[HSE06@PBE] Na10In2Se7S in #6: calculated E_g = 2.38 eV
[r²SCAN] t-HfO2: calculated E_g = 5.26 eV; vs expt.: HfO2 (phase not stated): band gap 5.6 eV (approximate, gate dielectric)
[PBE] indium gallium aluminum antimonide InGa4Al3Sb8 in #6: calculated E_g = 0.34 eV
[PBEsol] calcium zinc oxide CaZn3O4 in #38, (010) face, film thickness 11.8 Å (remark: doubtful: the cells may differ in a second way, such as a distortion that only some of them made, so their differences needn't come from the stated change): calculated E_g = 1.32 eV
[PBE0@PBE] Bi4SSe3Te2 in C2/m, sheet, 2 layers: calculated E_g = 1.20 eV
[HSE06] ordered MgS0.5Se0.5 (11-20) surface in #156, film thickness 8.3 Å: calculated E_g = 3.95 eV
[HSE06@PBE] ordered SnS1.5Se0.5 in #8: calculated E_g = 1.79 eV
[r²SCAN] tin silicide SnSi5 in #44, (010) face, d_slab = 17.8 Å, hydrogen termination: calculated E_g = 0.72 eV
[r²SCAN] rock-salt PbTe: calculated E_g = 1.09 eV; vs expt.: band gap 0.19 eV (rock salt, 4 K, earlier experiment)
[PBEsol] SrCaTiSnO6 in #82: calculated E_g = 3.10 eV
[PW91] ordered Si0.625Ge0.375 in #8: calculated E_g = 0.32 eV
[HSE06] ordered Ti0.5Zr0.5O2 in #4: calculated E_g = 4.12 eV; vs expt.: Ti0.5Zr0.5O2 (alloy, Pbcn): band gap 3.65 eV (diffuse reflectance at room temperature)
[HSE06@PBE] rutile GeO2 (101) surface, film thickness 4.8 Å: calculated E_g = 5.33 eV; vs expt.: bulk GeO2 (rutile, P42/mnm): band gap 4.68 eV
[PBE0@PBE] Ba2ZnAsBi in Ima2: calculated E_g = 1.46 eV
[HSE06@PBE] gamma-InSe in R3m, sheet, 3 layers: calculated E_g = 1.33 eV; vs expt.: InSe (R3m): band gap 1.48 eV (nanostructure, 5 layers, 300 K, Photoluminescence)
[PBE] tantalum oxide Ta2O5 in #59, (010) face, film thickness 13.1 Å: calculated E_g = 1.02 eV; vs expt.: bulk Ta2O5 (phase not stated): band gap 3.9 eV
[HSE06] lanthanum tantalum oxide LaTaO4 in #36: calculated E_g = 4.97 eV
[r²SCAN] zinc-blende InSb in F-43m, (110) surface, 11.5 Å film: calculated E_g = 0.84 eV; vs expt.: bulk InSb (ZnS type, F-43m): band gap 0.17 eV (298 K)
[PBEsol] Nb-Mo compound NbMo in #65: calculated E_g = 0.00 eV
[HSE06@PBE] zinc oxide ZnO: calculated E_g = 2.44 eV; vs expt.: band gap 3.37 eV (wurtzite)
[PBEsol] ordered Mg0.25Cd0.75Te (11-20) surface in #160, film thickness 9.2 Å: calculated E_g = 1.67 eV
[PBE0@PBE] In4TeSe2S in Pm, sheet, 2 layers: calculated E_g = 2.22 eV
[r²SCAN] ordered Ta0.5Nb0.5Sb (010) surface in #44, film thickness 7.5 Å: calculated E_g = 0.00 eV
[r²SCAN] Ga3PAsSb (11-20) surface in #156, film thickness 6.1 Å: calculated E_g = 0.40 eV